First-principles data

- cubic PbHfO3 [Pm-3m], at 4 GPa: CHGNet 0.3.0 (machine-learned potential) atomic volume 14.1 Å^3/atom; vs measured: PbHfO3 (Pbam) at ambient pressure: volume = 14.12 Å³/atom (diffraction)
- YNi2B2C (yttrium nickel borocarbide) [I4/mmm], -2% biaxial strain in the (001) plane: PBE atomic volume 10.7 Å^3/atom
- Mg2ZnO3 [P-3m1], +3% biaxial strain in the (0001) plane: PBEsol electron effective mass 0.29 m_e
- Ga3AlAs4 [Cm], -0.5% biaxial strain in the (001) plane: PBE computed E_gap 0.83 eV; vs measured: Ga0.75Al0.25As (alloy, F-43m): band gap = 1.81 eV (film, 300 K, direct, reflectivity)
- ZnInAlO4 [Imma], -3% uniaxial strain along [010]: PBEsol+D3(BJ) electron effective mass 0.25 m_e
- Pt6GeSi2 [P-62m]: AM05 (remark: doubtful: it includes the strain energy of another functional's geometry) enthalpy of formation -0.56 eV per atom
- InAl5P2As4 [Pmm2]: GFN1-xTB (tight binding) Hill shear modulus 25.68 GPa, VRH-averaged elastic modulus E 68.42 GPa, Poisson's ratio νH in the Hill approximation 0.332, Vickers hardness (empirical model) 3.878 GPa, aggregate compressional wave velocity VP 5.183 km s⁻¹, transverse acoustic velocity vT in polycrystalline form 2.598 km s⁻¹
- Al4Se3S [P3m1], +3% biaxial strain in the (0001) plane: PBE+D3(BJ) strain perpendicular to the (0001) plane -1.711 %
- ZnCdAl [P4mm], -1% uniaxial strain along [110]: PBEsol atomic volume 18.0 Å^3/atom
- ZrSi3Ge4 [P3m1]: SevenNet-0 (machine-learned potential) (remark: doubtful: it relaxed to a cell whose proportions differ from the given one's by over 8%) atomic volume 22.9 Å^3/atom
- TaS2 (tantalum disulfide) [R-3m]: PBE+D3(BJ) (remark: doubtful) c-axis Drude plasma frequency 1.729 eV; vs measured: TaS2 (P63/mmc): plasma energy = 2.98 eV (roughly, in the basal plane, from the integrated optical conductivity, on a single crystal)
- wurtzite copper(I) chloride: GFN1-xTB (tight binding) (remark: without LO-TO splitting) ω_max(Γ) 255 1/cm; vs measured: CuCl (F-43m): highest zone-centre phonon = 173 cm⁻¹ (single crystal, 80 K, Raman)